Computed values

PET-MAD-S 1.6 (machine-learned potential) gives NbW2Mo (space group Pm, #6) (-0.75% axial strain in the [100] direction) an energy relative to the unstrained cell of 0.714 meV/atom and a uniaxial stress, positive in tension of -1.889 GPa.
PW91 predicts that palladium monosilicide (space group P213, #198) has a bulk modulus of 138 GPa.
r²SCAN predicts that PtPdSi2 (space group Pmc21, #26) (+3.6% biaxial strain parallel to (010)) (remark: doubtful) has an energy relative to the unstrained cell of 28.21 meV/atom.
MACE-MPA-0 (machine-learned potential) gives YGa3O6 (space group R3, #146) a volume of 11.1 Å³/atom.
GGA-PBEsol predicts that a sheet of CrTe2 (-1.6% uniaxial strain along a shortest lattice vector) has a work function of 5.04 eV.
GGA-PBEsol gives AuAsP2O7 (space group C2, #5) a volume of 12.9 Å³/atom.
As measured, SnO2 (rutile, P42/mnm) has a band gap of 3.8 eV (powder, UV-vis-NIR diffuse reflectance). PBEsol0 gives tin(IV) oxide (space group P3121, #152) a computed smallest direct gap of 3.989 eV.
MACE-MPA-0 (machine-learned potential) gives Co2NiCu3 (space group P-3m1, #164) a bulk modulus of 156 GPa.
PET-MAD-S 1.6 (machine-learned potential) gives K2TaSbO6 (space group P4/mmm, #123) a lowest optical phonon at the zone centre (negative if imaginary) of 36.18 cm⁻¹.
PBE+D3(BJ) gives NbReS2Se2 (space group R3m) (+3% biaxial strain in the (0001) plane, other dimensions held) a computed band gap of 0.00 eV.
SevenNet-l3i5+D3(BJ) (machine-learned potential) gives InGaSSe (space group P-6m2, #187) a lowest optical phonon at the zone centre (negative if imaginary) of 15.97 cm⁻¹.
GGA-PBE gives TiMg (space group P4/mmm) a net magnetic moment of 0.51 μB/atom.
GGA-PBE gives ordered Zr0.2Ti0.8N (space group I4/m, #87) (-1.2% axial strain in the [100] direction) a lattice constant c of 4.355 Å, a density of 5.801 g/cm³, a mean distance to the nearest neighbour of 2.096 Å, a shortest distance from Ti to its first shell of neighbours of 2.066 Å, a longest distance from Ti to its first shell of neighbours of 2.185 Å and a mean transverse strain of 0.246 %.
GGA-PBE gives B2 nickel monoaluminide (-2.4% [001] uniaxial strain, lateral dimensions fixed) (remark: without LO-TO splitting) a highest zone-center phonon frequency of 305 cm-1.
LDA (VWN) gives FeCo3S8 (space group R-3, #148) a net magnetic moment of 0.16 μB/atom.
rigid-ion Morse (force field) predicts that CaSrTi2O6 (space group P4/mmm, #123) (remark: without LO-TO splitting) has a highest zone-center phonon frequency of 798 cm-1.
HSE06@PBE gives Ga5Al5C6N2 (space group P3m1, #156) a computed smallest direct gap of 2.070 eV.
r²SCAN predicts that Co3IrSi8 (space group C2/m) has a volume of 13.2 Å³/atom.
HSE06@PBE predicts that Al2B2N3P (space group P3m1) has a computed band gap of 1.66 eV.
SCAN predicts that AuBiV2O6 (space group Pmm2, #25) has a computed band gap of 0.00 eV.
Measurements on MgGeN2 (Pna21) find a band gap of 4.28 eV (film, optical transmittance). WC gives magnesium germanium nitride (space group R3m, #160) (+1.5% biaxial strain parallel to (0001)) (remark: doubtful: the gap is so narrow that the bands may be crossed or inverted) a computed smallest direct gap of 0.073 eV.
Measurements on Ta2Si (I4/mcm) find a density of 13.54 g/cm³ (tetragonal, X-ray density) and a = 6.157 Å (tetragonal). GGA-PBE gives Ta2Si (space group I4/mcm) a density of 13.28 g/cm³, a mean distance to the nearest neighbour of 2.609 Å, a lattice constant a of 6.195 Å, a lattice constant c of 5.080 Å and a mean distance from the Si site to its 10 nearest neighbours of 2.623 Å.
In the lab, WO3 (P4/nmm) shows a volume of 13.83 Å³/atom (diffraction). GGA-PBE gives tetragonal tungstia (space group P4/nmm, #129) a volume of 14.3 Å³/atom.
PET-OMat-S (machine-learned potential) gives ZrAg5 (space group F-43m, #216) a formation energy of 0.07 eV/atom.